DFT results

HSE12s run on Au2GaSn2 (Cmc21) finished: mean atomic volume = 24.2 A^3/atom
r2SCAN+D3(BJ) run on Ta2Te3 (C2/m), +0.5% biaxial strain in the (001) plane finished: mean atomic volume = 26.5 A^3/atom; vs expt.: unstrained Ta2Te3 (C2/m): volume = 25.83 Å³/atom (diffraction)